Calculated properties

formula; space group; case; method; remark; result; experiment
TaAgNiCu; I-4m2; -; r2SCAN+rVV10; -; formation energy 0.24 eV per atom; -
Cd2HgZnSe3S; Pmm2; -2.4% biaxial strain in the (001) plane; HSE06; -; "longest distance from Hg to its first shell of neighbours 2.655 Å; strain normal to the (001) plane 3.131 %"; -
Sr2IrH5; I4mm; -; PBEsol+SOC; -; calculated smallest direct gap 0.586 eV; -
LiO2Cl; Cmcm; P = 1 GPa; rVV10; -; volume 13.4 Å³ per atom; LiO2Cl (P42/ncm) at ambient pressure: volume 14.35 Å³/atom (293 K, diffraction)
Ga4As2BiP; I-4; -; r²SCAN; -; lowest optical phonon at the zone centre (negative if imaginary) 66.14 cm⁻¹; -
pilsenite (Bi4Te3); -; P = 1.5 GPa; HSE06+D3(BJ); -; volume 31.6 Å³ per atom; Bi4Te3 (R-3m) at ambient pressure: volume 34.22 Å³/atom (diffraction)
ZrZn2; P63/mmc; -; r2SCAN+SOC; -; density of states within about 0.2 eV of the Fermi level 0.310 states/eV per atom; -
Cd6Te5Se; Cm; -; LDA; doubtful: the gap is so narrow that the bands may be inverted; mean electron effective mass 0.03 electron masses; -
Heusler HfCo2Ga; -; -3% [111] uniaxial strain; PBEsol; -; "density of states within about 0.2 eV of the Fermi level 0.453 states/eV per atom; mean Fermi velocity 3.326 10⁵ m/s; spin polarisation near the Fermi level 53.95 %; largest spin moment on one atom 0.556 μB; energy relative to the unstrained cell 10.68 meV/atom; uniaxial stress, positive in tension -9.017 GPa"; -
CaCrMnP2; I-4m2; +3% biaxial strain in the (100) plane; HSE06; -; net magnetic moment 1.29 μB per atom; -
L21 HfNi2Ga; -; lattice parameters set to TiNi2Ga values; HSE06; -; calculated band gap 0.00 eV; -
Tl3GaO4Cl4; Fmm2; -; r2SCAN+D3(BJ); -; "hole mass (harmonic mean over directions) 1.882 m_e; highest zone-centre vibration of the computed cell 628.4 cm⁻¹; energy of mixing from TlOCl and GaOCl in the Pmmn structure 25.45 meV/atom"; -
Sc2Cd2C; R-3m; -; PET-OMat-S (machine-learned potential); -; lowest optical phonon at the zone centre (negative if imaginary) 43.60 cm⁻¹; -
InAl2AsSb2; P3m1; -; HSE06; -; bulk modulus 55 GPa; -
NiAgCu3Al2; Cm; -; MACE-MPA-0 (machine-learned potential); doubtful: the cell and its end members may not have kept one structure; energy of mixing from Ag2Cu3Al2 and Ni2Cu3Al2 in the C2/m structure 19.52 meV/atom; -
Ba4B2O6BrCl; P3m1; -; DD-r2SCANH; -; calculated smallest direct gap 6.447 eV; -